Compound; Space group; Case; measured; Method; Remark; Result
HfTiO₄; Cm, No. 8; +3% biaxial strain parallel to (010), zero out-of-plane strain; -; GGA-PBE; doubtful; hole effective mass (harmonic mean over directions) 4.549 m_0
SnSiGe₂; R3m, No. 160; +2.4% [0001] uniaxial strain, lateral dimensions fixed; -; DFT-LDA; -; calculated band gap Eg 0.0 eV
PtPd₄NiSi₃; Pm, No. 6; -; -; SevenNet-0 (machine-learned potential); doubtful: it relaxed to a cell whose proportions differ from the given one's by over 8%; "isotropic shear modulus μ (Hill approximation) 19.54 GPa; VRH Young's modulus 56.46 GPa"
Li₃LaBi₂; P3̄m1, No. 164; -2% equibiaxial strain in (0001); -; RPBE; -; lowest optical-branch frequency at the BZ center (negative for an imaginary mode) 60.18 1/cm
Li₂InSn; Fm3̄m, No. 225; at a pressure of 4 GPa; -; r²SCAN; -; mean atomic volume 18 Å³ per atom
Mn₃CuAs₂; P4mm, No. 99; uniaxial [110] strain of +3.6%; -; GGA-PBEsol; -; "unit-cell edge length a 3.710 angstrom; unit-cell parameter c 5.893 angstrom; crystal density 7.750 g cm⁻³; average nearest-neighbor distance 2.411 angstrom; minimum first-shell distance around As 2.398 angstrom; distance from As to its farthest first-shell neighbor 2.710 angstrom"
SrGe₂; I4/mmm, No. 139; -; -; DFT-LDA; -; "density of states N(E) averaged over approximately EF ± 0.2 eV 0.512 states/eV per atom; Fermi velocity averaged over the Fermi surface 4.766 10⁵ m/s"
Ba2YNbO6; Fm-3m; -1% biaxial strain in the (111) plane; -; DFT-LDA; doubtful: the result may have an error that comes from the set-up or the analysis; hole effective mass (harmonic mean over directions) 1.398 m_0
Ga2InN3; R3; -; -; PET-MAD-S 1.6 (machine-learned potential); -; mean atomic volume 13 Å³ per atom
SnAs₂Se₄; I4̄m2, No. 119; -; -; GGA-PBEsol; -; density of states N(E) averaged over approximately EF ± 0.2 eV 0.263 states/eV per atom
CsLiSnN₂; P4̄m2, No. 115; -; -; PET-OMat-S (machine-learned potential); -; ΔEf 0.0 eV atom⁻¹
Sc₈AlInN₁₀; P2/m, No. 10; +4.5% biaxial strain parallel to (001), zero out-of-plane strain; -; PET-MAD-S 1.6 (machine-learned potential); -; "energy difference ΔE with respect to the unstrained lattice 65.52 meV per atom; mean biaxial stress (tension positive) 18.96 GPa"
Mg₂CdZnO₄; P3m1, No. 156; at a pressure of 1.5 GPa; -; PBE+U; doubtful; direction-averaged optical dielectric constant 4.099
Tl₄PbTe₃; I4/mcm, No. 140; +2.25% biaxial strain parallel to (001), zero out-of-plane strain; unstrained Tl4PbTe3 (tetragonal, I4/mcm): band gap 0.19 eV (single crystal, ellipsometry / UV-vis diffuse reflectance); GGA-PBEsol; doubtful: the gap is so narrow that the bands may be crossed or inverted; calculated band gap Eg 0.1 eV
W₃Mn₃B₄; Amm2, No. 38; +3% [001] uniaxial strain, lateral dimensions fixed; -; optB86b-vdW; -; calculated band gap Eg 0.0 eV
SrAg₂Si₂; I4/mmm, No. 139; +2% equibiaxial strain in (001); unstrained SrAg2Si2 (I4/mmm): volume 20.11 Å³/atom (diffraction); PET-OMAD-S (machine-learned potential); -; mean atomic volume 20 Å³ per atom
Ga₂AlN₃; I4̄m2, No. 119; -; -; DFT-LDA; -; ΔEf -1.1 eV atom⁻¹
TiSnSe₄; -; two-dimensional structure; -; GGA-PBEsol; doubtful; density of states N(E) averaged over approximately EF ± 0.2 eV 0.212 states/eV per atom
PbCaZrRuO₆; F4̄3m, No. 216; -; -; SevenNet-l3i5 (machine-learned potential); without LO-TO splitting; highest Γ-point phonon frequency 842 1/cm
In2Te5; I4/m; -; -; LAK; -; hole effective mass (harmonic mean over directions) 0.642 m_0
baddeleyite TiO₂; -; -; TiO2 (rutile, P42/mnm): highest zone-centre phonon 826 cm⁻¹ (B2g, highest Raman-active mode); GGA-PBE; without LO-TO splitting; highest Γ-point phonon frequency 761 1/cm
MoAl₂B₂; Imm2, No. 44; -; -; MACE-MPA-0 (machine-learned potential); without LO-TO splitting; highest Γ-point phonon frequency 743 1/cm
CdCrB₃O₇; Cmme, No. 67; -; -; PBE+U; -; net spin moment 0.0 μB per atom
YB₁₂; Fm3̄m, No. 225; -; -; PET-OMat-S (machine-learned potential); -; ΔEf -0.2 eV atom⁻¹